Computed values

r2SCAN predicts that Sc5Pt3 (P63/mcm) has a volume per atom of 19 A^3/atom. HSE06 gives Al7BGeO28Ti7 (P1, no. 1) (spin-paired calculation) a volume per atom of 12 A^3/atom. r2SCAN gives caesium hexafluorotantalate (R-3, no. 148) a volume per atom of 18 A^3/atom. PBEsol predicts that Ba3MoSb2Th3 (P-62m, no. 189) has a volume per atom of 33 A^3/atom. r2SCAN gives AlNbO6Re (Cmmm, no. 65) a volume per atom of 11 A^3/atom. r2SCAN predicts that Nd2O9Ti3 (P-3c1, no. 165) has a volume per atom of 12 A^3/atom. r2SCAN gives HgO4U (P21/c, no. 14) a volume per atom of 15 A^3/atom. r2SCAN predicts that brown phase BaCuNd2O5 has a volume per atom of 15 A^3/atom. In the lab, BaCuNd2O5 (P4/mbm) shows a volume of 14.49 Å³/atom (diffraction).